| crystal | space group | system | method | remark | top zone-centre optical mode [1/cm] | lab value |
|---|---|---|---|---|---|---|
| monoclinic ZrMg4SiO8 | No. 12 | - | MACE-MPA-0 (machine-learned potential) | without LO-TO splitting | 687 | - |
| mixed-valence perovskite AuCsCl3 | - | [001] axis strained uniaxially by +2.4% | PBEsol | without LO-TO splitting | 326 | - |
| cubic FePt | No. 221 | - | EAM (force field) | not the ground state; without LO-TO splitting | 229 | - |
| orthorhombic BiSbN2Cl2 | No. 65 | - | SevenNet-l3i5 (machine-learned potential) | without LO-TO splitting | 731 | - |
| trigonal Al2NP | No. 156 | biaxial ε∥ = +2.4%, (0001) plane | r2SCAN | without LO-TO splitting | 664 | - |
| hexagonal Ag3LaSi2 | No. 191 | - | PET-MAD-S 1.6 (machine-learned potential) | without LO-TO splitting | 253 | - |
| cubic perovskite ZrBaO3 | - | (110) biaxial strain, ε∥ = +1.6%, ε⊥ = 0 | PBE | without LO-TO splitting | 445 | unstrained ZrBaO3 (cubic perovskite, Pm-3m): highest zone-centre phonon 520 cm⁻¹ (ceramic, IR spectroscopy) |
| half-Heusler FeTaSb | - | - | PBEsol | without LO-TO splitting | 278 | - |
| TiNbMo2 | P2/m | - | PBEsol | without LO-TO splitting | 278 | - |
| Lu2Si3N4O3 | P-421m | - | MACE-MPA-0 (machine-learned potential) | without LO-TO splitting | 1085 | - |
| trigonal ordered In0.5Ga0.5Sb | No. 156 | - | PET-OMat-S (machine-learned potential) | without LO-TO splitting | 190 | - |
| fluorite-type LuH2 | Fm-3m | +0.5% biaxial strain in the (111) plane | r2SCAN | without LO-TO splitting | 1220 | unstrained LuH2 (Fm-3m): highest zone-centre phonon 1200 cm⁻¹ (powder, Raman spectroscopy) |